DFT results

orthorhombic Ag$_3$AsS$_4$ (Pmn2$_1$) was studied in HSE, where its calculated min. direct gap equals 1.65 eV, its calculated E$_g$^SOC equals 1.64 eV, its ρ equals 4.74 g cm⁻³ and its ΔE vs. competing phases equals -10 meV per atom.

Within HSE06+D3, orthorhombic Au$_2$SnSe$_2$S (Cmc2$_1$) is found to have a calculated min. direct gap of 0.60 eV, a calculated E$_g$^SOC of 0.37 eV, a ρ of 7.95 g cm⁻³ and a ΔE vs. competing phases of 180 meV per atom.

Within HSE, monoclinic Al$_5$As$_3$S$_3$ (Cm) is found to have a calculated min. direct gap of 2.39 eV and a calculated E$_g$^SOC of 2.39 eV.

Within r2SCAN+U, Y2Mo3O12 (Pba2) is found to have a calculated min. direct gap of 4.02 eV.

Within HSE06+D3, CuCd2AlS4 (Pmn21) is found to have a calculated min. direct gap of 2.51 eV, a calculated E$_g$^SOC of 2.50 eV, a ρ of 4.38 g cm⁻³ and a ΔE vs. competing phases of 12 meV per atom.

Within HSE, monoclinic BaSc$_2$O$_4$ (C2/c) is found to have a calculated min. direct gap of 5.60 eV.

tetragonal ordered CuIn$_{0.5}$Al$_{0.5}$S$_2$ (I$\bar{4}$) was studied in HSE, where its calculated min. direct gap equals 2.08 eV.

Within HSE, Ge2TeSe (R3m) is found to have a calculated min. direct gap of 0.90 eV and a calculated E$_g$^SOC of 0.64 eV.

Within HSE, PbFCl-type LaSF is found to have a calculated min. direct gap of 2.41 eV. When LaSF (P4/nmm) is measured, the band gap is 2.71 eV (powder, diffuse reflectance).

Within HSE, tetragonal Ag$_2$MgGeSe$_4$ (I$\bar{4}$) is found to have a calculated min. direct gap of 1.56 eV and a calculated E$_g$^SOC of 1.50 eV.

Zn2AlO2N (Cmc21) was studied in HSE06+D3, where its calculated min. direct gap equals 3.38 eV, its ρ equals 5.09 g cm⁻³ and its ΔE vs. competing phases equals 45 meV per atom.

orthorhombic CsCuZrSe$_3$ (Cmcm) was studied in HSE, where its calculated min. direct gap equals 1.02 eV and its calculated E$_g$^SOC equals 0.96 eV.

Within r2SCAN+rVV10, Ag2CdGeTe4 (I-4) is found to have a calculated min. direct gap of 0.34 eV.

Within HSE, orthorhombic Ca$_2$ZrO$_4$ (Pbca) is found to have a calculated min. direct gap of 5.66 eV.

Within HSE, columbite-type SnO$_2$ is found to have a calculated min. direct gap of 3.13 eV and a calculated E$_g$^SOC of 3.14 eV. Experiment gives SnO2 (Pbcn) a band gap of 3.74 eV (film, optical transmission).

Within HSE, tetragonal Cu$_3$TaTe$_4$ (I$\bar{4}$2m) is found to have a calculated min. direct gap of 1.07 eV and a calculated E$_g$^SOC of 0.54 eV.

defect chalcopyrite HgIn$_2$Te$_4$ was studied in HSE, where its calculated min. direct gap equals 1.31 eV, its calculated E$_g$^SOC equals 1.00 eV, its ρ equals 6.16 g cm⁻³ and its ΔE vs. competing phases equals -16 meV per atom. Experiment gives it a band gap of 0.86 eV (defect chalcopyrite, 298 K, structure assignment uncertain) and a density of 6.3 g/cm³ (defect chalcopyrite, structure assignment marked uncertain).

Within HSE, monoclinic C$_6$Te$_2$F$_{12}$ (P2$_1$/c) is found to have a calculated min. direct gap of 3.02 eV.

Within HSE, monoclinic Na$_3$GdI$_6$ (P2$_1$/c) is found to have a calculated min. direct gap of 3.96 eV.

Within HSE, tetragonal Cu$_2$CdO$_4$ (I4$_1$/a) is found to have a calculated min. direct gap of 1.76 eV and a calculated E$_g$^SOC of 1.76 eV.

monoclinic FePS (P2$_1$/c) was studied in HSE, where its calculated min. direct gap equals 1.58 eV.

Within HSE, monoclinic TeSe$_5$ (C2) is found to have a calculated min. direct gap of 1.49 eV.

Within HSE, triclinic AlSb$_2$Se$_2$Br$_4$ (P$\bar{1}$) is found to have a calculated min. direct gap of 1.75 eV.

Within HSE, AlGeTe3 (P-31m) is found to have a calculated min. direct gap of 1.81 eV and a calculated E$_g$^SOC of 1.44 eV.

monoclinic AgAu(CN)$_4$ (P2/c) was studied in HSE, where its calculated min. direct gap equals 4.21 eV.

hexagonal YGaO$_3$ (P6$_3$cm) was studied in HSE, where its calculated min. direct gap equals 4.79 eV.

Within HSE, chalcopyrite CdGeP$_2$ (I$\bar{4}$2d) is found to have a calculated min. direct gap of 1.75 eV. Experimentally, it has a band gap of 1.8 eV.

Within HSE, K2(NO2)(NO3) (Cm) is found to have a calculated min. direct gap of 4.53 eV.

Nb3TeBr3Cl4 (P3m1) was studied in HSE, where its calculated min. direct gap equals 1.59 eV.

SrFeIrO6 (P312) was studied in HSE, where its calculated min. direct gap equals 1.38 eV, its ρ equals 6.07 g cm⁻³ and its ΔE vs. competing phases equals 122 meV per atom.

Within HSE, YScO2(O2) (Cm) is found to have a calculated min. direct gap of 5.60 eV.

Within HSE, monoclinic TbIBr$_2$ (C2/m) (remark: 4f levels left out) is found to have a calculated min. direct gap of 4.34 eV.